Simulation summary

Crystal; Space group; System; Theory; Remark; Result; experiment
PbZn3Te2Se2; Cmm2; -; PBEsol; -; formation energy -0.39 eV/atom; -
K2GaH5; P4/mmm; -; HISS; -; bulk modulus 22 GPa; -
YC3O6H3; R3m; -; r2SCAN; without LO-TO splitting; highest zone-center phonon frequency 3070 cm-1; -
MgHgSi2P4; I-4; -; r2SCAN; -; volume 20.9 Å³/atom; -
AgZr2Al; P4/mmm; -; HSE06; -; calculated band gap 0.00 eV; -
Cs2AgTaSe4; Fddd; -; r2SCAN; -; bulk modulus 15 GPa; -
CsLuS2O8; P-3m1; -; r²SCAN+D3(BJ)-ATM; doubtful; hole mass (harmonic mean over directions) 4.778 m_e; -
211 MAX phase V2AlC; -; under biaxial strain of -1.5% in the (10-10) plane, other dimensions fixed; PET-OMAD-S (machine-learned potential); -; "energy relative to the unstrained cell 6.878 meV/atom; mean in-plane stress, positive in tension -6.645 GPa"; -
Fe3Se; Cmcm; -; PBEsol; -; formation energy 0.12 eV/atom; -
Ca3SeC3; P-6m2; uniaxial strain ε = -2.25% along [0001]; r2SCAN; -; lowest optical phonon at the zone centre (negative if imaginary) 87.96 cm⁻¹; -
IrPdO4; Cmmm; +2.25% equibiaxial strain in (001); SevenNet-0 (machine-learned potential); -; "energy relative to the unstrained cell 6.533 meV/atom; mean in-plane stress, positive in tension 4.191 GPa"; -
CaAg2Se4; I4_1/a; -; BEEF-vdW; doubtful: it relaxed to a cell whose proportions differ from the given one's by over 8%; volume 26.7 Å³/atom; -
Cs2Sn2Br3Cl2I; Amm2; -; HSE06; -; "density 3.847 g/cm³; mean distance to the nearest neighbour 3.027 Å; lattice constant a 5.576 Å; lattice constant b 12.21 Å; lattice constant c 11.92 Å; mean distance from Cl to its nearest neighbour 2.798 Å"; -
HfTa4; C2/m; -; PBEsol; -; bulk modulus 179 GPa; -
Ti3Ga; I4/mmm; -; HISS; -; volume 16.1 Å³/atom; Ti3Ga (P63/mmc): volume = 16.54 Å³/atom (diffraction)
CaO2; Immm; 5 GPa; PET-OMat-S (machine-learned potential); -; volume 12.5 Å³/atom; -